Computed values

We ran PBE on lanthanum tantalate (LaTaO$_{4}$) (space group I$\bar{4}$m2, #119) (remark: without LO-TO splitting) and found that its highest-frequency Γ mode without LO–TO splitting is 692 cm^-1. Experimentally, LaTaO4 (P21/c) has a highest zone-centre phonon of 832 cm⁻¹ (polycrystal, 97.5% dense, infrared reflectivity fit). When Hf1 O8 Ti2 Zr1 (space group Pm, #6) is calculated with HSE06, the calculated lowest direct band-gap energy E$_{dir}$ is 4.571 eV. When Cu5 Pt1 (space group P4/mmm, #123) is calculated with PBEsol, the density ρ is 11.86 g/cm^3, the mean nearest-neighbour distance is 2.492 Å, the a is 2.715 Å and the mean distance d$_{avg}$ of the 12 nearest atoms from the Pt site is 2.644 Å. We ran r2SCAN on Cl2 H1 Na1 Zn1 (space group Pmmm, #47) (at 5 GPa) and found that its calculated lowest direct band-gap energy E$_{dir}$ is 3.996 eV.